Simulation summary

formula & symmetry & system & functional & remark & result & measured \\
\hline
Ga1 Ir1 Zn1 & P-62m, no. 189 & - & PET-OMat-S (machine-learned potential) & without LO-TO splitting & highest zone-center phonon frequency 242 cm-1 & - \\
O6 Ti1 Zr5 & P-6, no. 174 & - & LDA & - & density of states within about 0.4 eV of the Fermi level 0.169 states/eV per atom & - \\
PtSe2Br6 & P-1 & - & rev-vdW-DF2 & without LO-TO splitting & highest zone-center phonon frequency 261 cm-1 & - \\
Ge2 Mn1 Se4 & R-3m, no. 166 & at a pressure of 3 GPa & r2SCAN+rVV10 & - & change in volume -6.010 % & - \\
SiC & P3m1 & -3% uniaxial strain along [11-20] & Vashishta (force field) & - & volume 10.1 Å³/atom & unstrained SiC (24-layer polytype, R3m): volume 10.37 Å³/atom (diffraction) \\
In3GaP2Sb2 & R3m & +3.6% biaxial strain in the (0001) plane, other dimensions held & AM05 & - & density of states within about 0.2 eV of the Fermi level 0.045 states/eV per atom & - \\
Ir1 Mn1 Rh1 W1 & I-4m2, no. 119 & - & GGA-PBEsol & not the ground state & density of states within about 0.2 eV of the Fermi level 0.884 states/eV per atom; mean Fermi velocity 3.683 10⁵ m/s; spin polarisation near the Fermi level 23.65 %; shear modulus (Hill average) 168.2 GPa; Young's modulus (Hill average) 420.6 GPa; elastic constant C11 396.1 GPa & - \\
Ge2 Ta1 W1 & Pm, no. 6 & - & GGA-PBEsol & - & Poisson's ratio (Hill average) 0.362; longitudinal speed of sound in a polycrystal 4.497 km/s; transverse speed of sound in a polycrystal 2.093 km/s; elastic Debye temperature 276.7 K & - \\